A sheet of beta-ClNZr (1 layer) was studied in r²SCAN, where its ionisation energy equals 6.92 eV. Within vdW-DF-cx, GaN(10-10) (5.5 Å film) is found to have a calculated direct band gap of 2.130 eV. Experiment gives bulk GaN (wurtzite, P63mc) a band gap of 3.44 eV (300 K). cubic F₆K₂Si(110) (11.4 Å film) was studied in r2SCAN+D4, where its CBM depth below vacuum equals 0.80 eV. LiNPb in P4₂/mmc was studied in GGA-PBE, where its electronic density of states near the Fermi level (within about 0.4 eV) equals 0.249 states/eV per atom, its GH equals 10.92 GPa, its Young's modulus E in the Hill approximation equals 30.88 GPa, its single-crystal elastic constant C11 equals 98.87 GPa, its single-crystal elastic constant C12 equals 27.42 GPa and its single-crystal elastic constant C13 equals 44.88 GPa. Within SevenNet-0+D3(BJ) (machine-learned potential), neutral V_As in cubic AsB (54-atom cell, B-rich) is found to have an E_form of 4.44 eV. Within GGA-PBE, CuPt-ordered In₀.₅Ga₀.₅Sb in R3m (remark: doubtful) is found to have an electronic density of states near the Fermi level (within about 0.2 eV) of 0.017 states/eV per atom. Within GGA-PBE, monoclinic CNa₂O₃ is found to have a unit-cell edge length a of 8.959 angstrom, a lattice parameter b of 5.340 angstrom, a cell length c of 6.144 angstrom, a density ρ of 2.450 g/cm^3, an average distance from each atom to its closest neighbor of 1.692 angstrom and a β (conventional cell) of 102.2 degrees. When it is measured, a = 8.905, b = 5.237, c = 6.045 Å (on the paper's own axes) and the density is 2.533 g/cm³ (monoclinic, 293 K). Within AM05, O_N (site 4 of 4) in HfN₆Zr₅ in Pmmm (1 in 12) (remark: doubtful: it includes the strain energy of another functional's geometry) is found to have a substitutional energy of -1.22 eV.